Calculated properties

indium monoselenide (space group R3m), isolated sheet, 3-layer by PBE+D3(BJ) → cleaving energy 0.32 J/m²
silver by DFT (LDA) (remark: doubtful: the k-mesh, or the interpolation on it, may be too coarse) → DOS within ~0.4 eV of EF 0.317 states/eV per atom
scandium aluminum nitride (ScAlN₂) (space group R3̄m), (112̄0) slab, t_film = 6.1 Å by DFT (LDA) → E_vac − E_CBM 2.96 eV
intermetallic NaYBi (space group I4/mmm) by DFT-PBE → formation energy per atom -0.58 eV/atom
Mo4 S5 Te3 (space group Pm) by DFT (r2SCAN) → computed VBM–CBM gap 0.31 eV
copper diphosphide (001) (space group P2₁/c), t_film = 6.8 Å by DFT-PBEsol → WF 5.26 eV
PbGePBr (space group Pmn21), sheet, 1 layer by hybrid DFT (HSE06) → computed direct gap Eg,dir 1.519 eV
fluorite-type nickel disilicide (111), t_film = 15.6 Å by DFT-PBEsol → γ_surf 1.23 J/m²
FeCoB2 (space group Pmc21) by DFT-PBEsol → DOS within ~0.2 eV of EF 0.577 states/eV per atom, near-EF spin polarization -63.11 %, maximum local spin moment 1.030 μ_B
Ga2 Se1 Te1 (space group Cm) by MACE-MPA-0+D3(BJ) (machine-learned potential) → frequency of the lowest Γ-point optical mode (negative values denote imaginary frequencies) 40.50 cm^-1
As1 Br1 Pt1 (space group P3m1), isolated sheet, 1L by PBE+D3(BJ) (remark: doubtful) → E_vac − E_CBM 4.24 eV
lithium scandate (001) (space group P4₁2₁2), t_film = 8.2 Å by DFT (r2SCAN) → γ_surf 1.35 J/m²
Br4 Cl2 Rb2 Sn1 (space group I4/mmm) by DFT-PBEsol → conduction-band effective mass 0.36 m_0
β-gallium(II) sulfide, isolated sheet, 2-layer by PBE+D3(BJ) → mean distance to the closest neighbouring atom 2.343 Å, out-of-plane distance between the outermost atoms 12.37 Å, average layer-to-layer distance 7.739 Å
CSi3 (space group R3m) by DFT-PBE → a-axis lattice constant 3.401 Å, c 17.74 Å
indium gallium phosphide (In₄GaP₅) (space group R3m), (112̄0) slab, t_film = 6.1 Å by r2SCAN+D3(BJ)-ATM → γ_surf 0.87 J/m²
AgSbBr4 (space group P2/m), neutral Ag vacancy, 24-atom cell, from the pure elements by DFT (LDA) (remark: doubtful: it includes the strain energy of another functional's geometry) → formation enthalpy 0.52 eV
Cd2 Co1 Mg1 O6 Zn2 (space group Cm) by DFT-PBEsol → magnetic moment per atom 0.26 μ_B/atom
C1 N2 Nb2 W1 (space group Amm2) by DFT-PBEsol → bulk modulus B0 349 GPa
magnesium tin arsenide (MgSnAs₂), (112̄0)-oriented film, thickness t ≈ 9 Å (ordered-cell indices), P substitution at the outermost As sites by DFT-PBE → E_vac − E_VBM 5.15 eV
LiZnP (space group F-43m) by BLYP → computed VBM–CBM gap 1.18 eV; vs observed: band gap = 2.04 eV (optical measurement at room temperature)
Sc3In2N5 (space group C2/m) by DFT-PBE (remark: doubtful: it includes the strain energy of another functional's geometry) → formation energy per atom -0.97 eV/atom
α-germanium selenide, isolated sheet, 2-layer by r2SCAN+rVV10 → E_vac − E_CBM 3.54 eV; vs observed: GeSe (Pnma): electron affinity = 4.27 eV (ionisation energy less the band gap)
Cd1 Ge2 Mg1 O8 Zn2 (space group Imm2) by DFT (r2SCAN) (remark: doubtful: it includes the strain energy of another functional's geometry) → formation energy per atom -1.87 eV/atom
intermetallic TaNb₃Ru₄ (010) (space group Cmmm), t_film = 12.0 Å by DFT-PBE → mean distance to the closest neighbouring atom 2.644 Å, slab thickness d between the centres of the outermost atoms 11.13 Å, minimum nearest-neighbour distance 2.584 Å
Ge1 O4 Si1 (100) (space group Pmn2₁), t_film = 8.4 Å by DFT-PBEsol → E_vac − E_CBM 5.82 eV
C3 Ge1 Si4 (space group P4̄3m) by DFT (r2SCAN) (remark: doubtful: it includes the strain energy of another functional's geometry) → SiGe–SiC mixing energy (F4̄3m endmembers as reference) 427.3 meV per atom
molybdenum indium telluride (Mo₃InTe₃) (space group P6₃/m), (0001) slab, t_film = 4.6 Å by DFT-PBE → WF 4.56 eV
Sb2SSeTe (space group R3m) by MACE-MPA-0+D3(BJ) (machine-learned potential) → V/N 26.6 A^3/atom
δ-tungsten mononitride (112̄0) (space group P6̄m2), t_film = 5.7 Å by DFT-PBE (remark: doubtful) → DOS within ~0.2 eV of EF 0.345 states/eV per atom
Cd1 Ge1 O6 Si1 Zn1 (space group R3) by hybrid DFT (HSE06) → computed largest Eg near the Fermi energy 4.311 eV, computed HOMO-LUMO energy gap ΔEHL 4.311 eV
Si2GeC (space group P3m1) by GFN1-xTB (tight binding) → computed VBM–CBM gap 0.00 eV